DFT results

* HgZn5Se6 (Pm), neutral Se vacancy (site 3 of 6), 24-atom cell: HSE06@PBE calculated largest E_g near the Fermi energy 1.550 eV, calculated gap between the highest occupied and lowest unoccupied levels 1.550 eV
* Mg₂CdZn₃O₆ (P3m1, #156): PBEsol G_VRH 72.36 GPa, Hill Young's modulus E_H 189.8 GPa, elastic tensor component C11 274.2 GPa, elastic tensor component C12 118.1 GPa
* TaNb₅N₆ (P-6, #174): PBEsol (remark: doubtful) DOS within ~0.4 eV of E_F 0.143 states/eV per atom
* ordered Ga₀.₂₅Al₀.₇₅Sb (R3m, #160), (11-20) surface, 4.4 Å film: PBE electron affinity 3.70 eV
* MoGeSi (I4mm, #107): PET-OMat-S (machine-learned potential) G_VRH 140.3 GPa, Hill Young's modulus E_H 332.1 GPa, elastic tensor component C11 324.7 GPa, elastic tensor component C12 113.2 GPa, elastic tensor component C13 80.96 GPa, elastic tensor component C33 373.2 GPa
* TaWSe₄ (P-6m2, #187), Sc substitutional on Ta, 1 in 4: optB88-vdW energy of substitution -0.97 eV
* ordered PdAs₀.₅P₁.₅ (P1, #1): LDA mass per unit volume 6.292 g/cm^3, average nearest-neighbour interatomic distance 2.256 angstrom, unit cell dimension a 4.482 angstrom, lattice parameter b 4.508 angstrom, cell length c 5.802 angstrom, average distance from As to its 4 nearest neighbors 2.357 angstrom
* CoNi₃Si₈ (Cmmm, #65), neutral Si-site vacancy (next to 4 Ni), 24-atom cell: PBEsol mean outward NN displacement Δr around the defect 0.033 angstrom, largest displacement of a host atom 0.059 angstrom
* InGaAlAs3 (P3m1), (11-20) surface, 4.1 Å film: PBE IP 5.29 eV
* trigonal LN, (11-20) surface, 7.8 Å film: HSE06@PBE calculated minimum direct band gap 4.917 eV; vs observed: bulk LiNbO3 (R3c): smallest direct gap = 4.12 eV (optical absorption)
* ZrTi₂O (Cmmm, #65), (100) surface, 4.7 Å film: PET-OMAD-S (machine-learned potential) specific surface energy 1.67 J/m^2
* ordered Cd₀.₂Hg₀.₂Zn₀.₆S (R3m, #160): PBEsol elastic tensor component C13 47.17 GPa, elastic tensor component C33 131.0 GPa, elastic tensor component C44 19.11 GPa